{"compound": "A15 V3Ir", "space_group": "Pm-3n", "system": "Ni substituting for Ir, 12.5% Ni", "method": "r2SCAN", "density of states within about 0.4 eV of the Fermi energy [states/eV per atom]": 0.789}
{"compound": "TaWO4", "space_group": "Cmmm", "system": "Br substituting for O (next to 2 Ta and 1 W), 12.5% Br", "method": "PBEsol", "remark": "doubtful: a reported test of magnetic order or of stability may not show what is said of it", "density of states within about 0.4 eV of the Fermi energy [states/eV per atom]": 0.407}
{"compound": "SnGeS2Se2", "system": "sheet", "method": "MS2", "remark": "doubtful", "VBM depth below vacuum [eV]": 6.42}
{"compound": "Ta2WSi6", "system": "slab cut parallel to the (001) plane, ~13 Å thick ({0001} of the parent hexagonal lattice)", "method": "RPBE", "density of states within about 0.2 eV of the Fermi energy [states/eV per atom]": 0.578}
{"compound": "CaCl2", "system": "slab cut parallel to the (111) plane, ~8 Å thick, outermost Cl replaced by I", "method": "HSE06@PBE", "electron affinity χ [eV]": 2.15}
{"compound": "YSc2N3", "space_group": "Immm", "system": "(010) slab, film 6.9 angstroms in thickness", "method": "PBEsol", "VBM depth below vacuum [eV]": 3.36}
{"compound": "MnFePdNi5", "space_group": "Amm2", "method": "LAK", "calculated band gap Eg [eV]": 0.00}
{"compound": "Pb4TeSSe2", "space_group": "P4mm", "system": "(110) slab, film 15.4 angstroms in thickness", "method": "PBE", "electron affinity χ [eV]": 3.96}
{"compound": "Si5GeN8", "space_group": "I-4", "method": "PBEsol", "calculated band gap Eg [eV]": 3.56}
{"compound": "Cd4ZnHgSSe5", "space_group": "P1", "method": "r2SCAN", "ΔEf [eV/atom]": -0.69}
{"compound": "w-AlN", "system": "(11-20) slab, film 9.4 angstroms in thickness", "method": "r2SCAN+D4", "electron affinity χ [eV]": 2.42, "measured": "AlN (wurtzite, P63mc): electron affinity = 1.9 eV (298 K)"}
{"compound": "TaWMo", "space_group": "I4mm", "system": "(100) slab, film 4.8 angstroms in thickness", "method": "PBE", "electron work function [eV]": 3.17}
{"compound": "Zr2Si", "space_group": "I4/mcm", "system": "As substituting for Si, 1 in 8", "method": "PBEsol", "cell length a [Å]": 6.552, "c [Å]": 5.285, "⟨dNN⟩ (dopant site, 10-fold coordination) [Å]": 2.789, "relative change in volume per atom [%]": 0.161}
{"compound": "InAlN2", "space_group": "P3m1", "system": "neutral Li at an interstitial site (Li(i)), +1.5% biaxial strain in the (0001) plane of the ordered structure, 36-atom supercell, referenced to the pure elements", "method": "PBE", "E_f [eV]": 0.93}
{"compound": "ZrMoO5", "space_group": "Pm", "method": "PBEsol", "calculated band gap Eg [eV]": 0.76}
{"compound": "Sn2GeSi", "space_group": "R3m", "method": "LDA", "mean atomic volume [Å³ per atom]": 27.0}
{"compound": "GeZrO4", "space_group": "Cmmm", "system": "(010) slab, film 10.0 angstroms in thickness", "method": "HSE06@PBE", "calculated lowest direct bandgap [eV]": 2.680}
{"compound": "RhPtO4", "space_group": "Cmmm", "system": "neutral Rh-on-Pt antisite defect (Rh(Pt)), 24-atom host supercell, chemical potentials taken from the elemental phases", "method": "PBE", "remark": "doubtful: it includes the strain energy of another functional's geometry", "E_f [eV]": -1.27}
{"compound": "HfMoCN", "space_group": "P3m1", "method": "LDA", "density of states within about 0.2 eV of the Fermi energy [states/eV per atom]": 0.338, "⟨vF⟩ [10⁵ m/s]": 3.678, "Hill shear modulus [GPa]": 187.0, "modulus of elasticity (Hill average) [GPa]": 469.2, "c11 [GPa]": 552.8, "c12 [GPa]": 215.5}
{"compound": "NbS2", "system": "neutral Nb vacancy in a sheet, 36-atom cell", "method": "WC", "density of states within about 0.4 eV of the Fermi energy [states/eV per atom]": 0.626}
{"compound": "MgZn2O3", "space_group": "P3m1", "method": "PBE+D3", "calculated largest Eg near the Fermi energy [eV]": 1.149, "calculated gap between the highest occupied and lowest unoccupied levels [eV]": 1.149, "measured": "MgZn2O3 (alloy, P63mc): band gap = 3.99 eV (film, optical transmission)"}
{"compound": "TaNbC", "space_group": "P3m1", "method": "PBEsol", "density of states within about 0.4 eV of the Fermi energy [states/eV per atom]": 0.375}
{"compound": "BaSr3F4Cl4", "space_group": "I4mm", "method": "PBE+SOC", "calculated band gap Eg [eV]": 5.92}
{"compound": "Ta2NbN3", "space_group": "Amm2", "system": "substitutional O impurity at the N site (O(N)) (next to 4 Nb and 2 Ta), 1/15 substitution", "method": "PBE", "density of states within about 0.4 eV of the Fermi energy [states/eV per atom]": 0.087}
{"compound": "HfZr2N3", "space_group": "I4/mmm", "method": "PET-MAD-S 1.6 (machine-learned potential)", "mean atomic volume [Å³ per atom]": 12.0}
{"compound": "HfZrCN", "space_group": "R3m", "system": "(11-20) slab, film 8.1 angstroms in thickness", "method": "PBEsol", "density of states within about 0.2 eV of the Fermi energy [states/eV per atom]": 0.261}
{"compound": "Ge", "space_group": "P43212", "system": "Si at a substitutional site (Si(Ge)) (site 1 of 2), 1/24 substitution", "method": "PBE", "cell length a [Å]": 6.002, "c [Å]": 7.102, "⟨dNN⟩ (dopant site, 4-fold coordination) [Å]": 2.466, "relative change in volume per atom [%]": -0.608}
{"compound": "MgZnO2", "space_group": "R-3m", "system": "F substituting for O, 1 in 14", "method": "LDA", "remark": "doubtful: it includes the strain energy of another functional's geometry", "energy of substitution [eV]": 1.47}
{"compound": "Fe3CoNi3", "space_group": "Imm2", "system": "(100) slab, film 3.7 angstroms in thickness", "method": "PBEsol", "average nearest-neighbor distance ⟨dNN⟩ [Å]": 2.331, "slab thickness between the outermost nuclei [Å]": 2.322, "shortest nearest-neighbor distance [Å]": 2.200}
{"compound": "MgZnSnSiN4", "space_group": "I-4", "method": "HSE06@PBE", "calculated band gap Eg [eV]": 2.88}
{"compound": "CaH2O2", "system": "substitutional F impurity at the O site (F(O)) in a sheet, 12.5% F doping", "method": "PBE", "remark": "doubtful", "electron affinity χ [eV]": 1.77}
{"compound": "SiGe", "space_group": "Cm", "system": "neutral Ge vacancy defect (Vac(Ge)) (site 6 of 6), 36 atoms/cell", "method": "PBE", "calculated gap between the highest occupied and lowest unoccupied levels [eV]": 0.000}